Zr4Mn3Rh in P4/mmm | PET-OMat-S (machine-learned potential) | elastic constant C44: 35.16 GPa | highest zone-centre vibration of the computed cell: 254.5 cm⁻¹ | Poisson's ratio (Hill average): 0.345 | longitudinal speed of sound in a polycrystal: 5.117 km/s | transverse speed of sound in a polycrystal: 2.491 km/s | elastic Debye temperature: 326.6 K
MgHfZrIn in Pmmm, 2/2 superlattice | HSE | calculated band gap: 0.0 eV
MnCoN₂ in P4̄m2, 1/1 superlattice | GGA-PBEsol | energy of formation: -0.3 eV per atom
matlockite-type BaFI in P4/nmm | PET-MAD-S 1.6 (machine-learned potential) | volume: 29 Å³ per atom [lab value: volume 28.74 Å³/atom (diffraction)]
Zr₆Ga₂CN in Amm2, 2/2 superlattice | SevenNet-0 (machine-learned potential) | shear modulus (Hill average): 37.29 GPa | Young's modulus (Hill average): 101.2 GPa | Poisson's ratio (Hill average): 0.357 | longitudinal speed of sound in a polycrystal: 4.999 km/s | transverse speed of sound in a polycrystal: 2.358 km/s | elastic Debye temperature: 303.4 K
NbMoAs₄ in P2/m, 1/1 superlattice | r²SCAN | density: 7.684 g/cm³ | mean distance to the nearest neighbour: 2.581 Å | lattice constant a: 7.784 Å | lattice constant b: 3.376 Å | lattice constant c: 8.670 Å | β of the conventional cell: 112.0 °
TaWS₄ in R3m, 2/2 superlattice | optB88-vdW | density of states within about 0.4 eV of the Fermi level: 0.336 states/eV per atom
CuHg₂GaSe₄ in I4̄2m | SevenNet-0 (machine-learned potential) | elastic constant C44: 19.93 GPa | Poisson's ratio (Hill average): 0.365 | longitudinal speed of sound in a polycrystal: 3.207 km/s | transverse speed of sound in a polycrystal: 1.478 km/s | elastic Debye temperature: 166.3 K
Nb₃Si in Pmmn | GGA-PBEsol | reflectance at 589 nm: 58.88 % | refractive index at 589 nm: 3.450 | extinction coefficient at 589 nm: 3.709 | refractive index at 193 nm: 1.490 | extinction coefficient at 193 nm: 2.527
Te₂Se, sheet | mTASK (remark: doubtful) | ionization potential: 5.7 eV
HfTiZnN in P2/m, 1/1 superlattice | SCAN | density of states within about 0.4 eV of the Fermi level: 0.459 states/eV per atom
In₂S in R3̄m | BEEF-vdW | density of states within about 0.4 eV of the Fermi level: 0.325 states/eV per atom
MgZnC in R-3m, 4 + 4 superlattice | GGA-PBEsol | bulk modulus: 116 GPa
Ba₂ScBiN₆ in P4/mmm, 1/1 superlattice | GGA-PBEsol | density of states within about 0.4 eV of the Fermi level: 0.988 states/eV per atom
VSnO4 in Cmmm, 1 + 1 superlattice | GGA-PBEsol | net moment: 0.2 μB per atom
Fe₂KSe₂ in I4/mmm | PET-OMat-S (machine-learned potential) | energy of formation: -0.5 eV per atom